Hf4ZrS10 (C2/m, No. 12), shear strain of +4.5% between the [010] and [001] directions / evGW0@r2SCAN / theoretical smallest direct gap: 2.045 eV
MgPbS2 (Pmc21, No. 26), in the MgHgS2 lattice / AM05 / theoretical smallest direct gap: 1.005 eV
CsRbK2Ca4As4 (I4mm, No. 107) / SCAN0 / theoretical smallest direct gap: 3.075 eV
wurtzite-stannite MgCu2SiSe4 / DD-r2SCANH / theoretical smallest direct gap: 2.179 eV
B3 MgSe, biaxially strained by -1.5% in the (001) plane / DFT-LDA / theoretical smallest direct gap: 2.544 eV [measured: unstrained MgSe (zinc blende, F-43m): band gap = 4.05 eV (300 K)]
HgMg2Zn2SeTe4 (Cm) / hybrid DFT (HSE06) / theoretical smallest direct gap: 1.148 eV
C2H4N2S2 (P21/c, No. 14), P = 4 GPa / GW (G0W0 from r2SCAN) / theoretical smallest direct gap: 3.840 eV
CsPdC2N2Br (I4/mmm, No. 139), P = 8 GPa / r2SCAN0 / theoretical smallest direct gap: 2.923 eV
Hf2S3Se (Cm, No. 8) / rVV10 / theoretical smallest direct gap: 0.964 eV
TiSnS4 (P-4m2) / hybrid DFT (HSE06) / theoretical smallest direct gap: 1.213 eV
Zn2HfSiO6 (R3, No. 146) / DFT (r2SCAN) / theoretical smallest direct gap: 4.073 eV
NaCu2InTiSe4 (P-42m, No. 111) / DFT (PBEsol) / theoretical smallest direct gap: 0.982 eV
MgGeP2 (I-42d, No. 122) / hybrid DFT (HSE06) / theoretical smallest direct gap: 2.128 eV [measured: MgGeP2 (sphalerite, F-43m): band gap = 2.0 eV]
MgCu2GeSe4 (I-4, No. 82) / hybrid DFT (HSE06) / theoretical smallest direct gap: 1.283 eV
CsNa2P (Fm-3m, No. 225) / QSGW / theoretical smallest direct gap: 2.552 eV
CdTiN2 (P3m1, No. 156) / hybrid DFT (HSE06) / theoretical smallest direct gap: 1.689 eV / hole mass (harmonic mean over directions): 0.408 m_e
MgTiTe2 (P63/mmc, No. 194) / hybrid DFT (HSE06) / theoretical smallest direct gap: 0.467 eV
Cd2SnMgO4 (Imm2, No. 44) / hybrid DFT (HSE06) / theoretical smallest direct gap: 2.073 eV
In2Al3N5 (C2/m, No. 12), biaxially strained by +2% in the (001) plane / evGW@r2SCAN / theoretical smallest direct gap: 3.313 eV
C10H10Cl2CdN6O2 (P-1, No. 2), biaxially strained by +1.2% in the (001) plane / r2SCANh / theoretical smallest direct gap: 3.791 eV
CaAlCl5 (C2/c, No. 15), in the CaTiCl5 lattice / hybrid DFT (HSE06) / theoretical smallest direct gap: 4.905 eV
BeTe (F-43m), -1.2% uniaxial strain along [110] / hybrid DFT (HSE06) / theoretical smallest direct gap: 4.318 eV / hole mass (harmonic mean over directions): 0.283 m_e / energy relative to the unstrained cell: 1.139 meV/atom / uniaxial stress, positive in tension: -1.375 GPa [measured: unstrained BeTe (zinc blende, F-43m): smallest direct gap = 4.1 eV (300 K, optical reflection)]
Ca3In2O5Se (P4/mmm, No. 123) / SCAN0 / theoretical smallest direct gap: 3.230 eV
Os2Sb2TeS (P-1, No. 2) / HSEsol / theoretical smallest direct gap: 1.477 eV
P8TeSe11 (P1, No. 1) / r2SCANh / theoretical smallest direct gap: 2.400 eV
InSeCl7 (P1), at 4 GPa / r2SCAN0 / theoretical smallest direct gap: 5.002 eV
wurtz-kesterite Ag2ZnSiS4, P = 6 GPa / DFT (PBEsol) / theoretical smallest direct gap: 2.002 eV [measured: Ag2ZnSiS4 (Pc) at ambient pressure: optical gap = 3.28 eV]
Ag2Li2TiS4 (I-42m, No. 121), uniaxial strain ε = +2% along [001] / PBE0 / theoretical smallest direct gap: 3.951 eV / median energy of the optical transitions: 6.715 eV
Cs2Rb2HgSb2 (R-3m) / LDA (VWN) / theoretical smallest direct gap: 0.820 eV
SnGa4S7 (Pc, No. 7), biaxially strained by +2% in the (001) plane / PBE0 / theoretical smallest direct gap: 3.896 eV [measured: unstrained SnGa4S7 (Pc): band gap = 3.1 eV]
InGeP (P3m1, No. 156) / SG4 (remark: doubtful: the gap is so narrow that the bands may be crossed or inverted) / theoretical smallest direct gap: 0.053 eV
BaTeWO6 (P3, No. 143) / DD-r2SCANH / theoretical smallest direct gap: 5.383 eV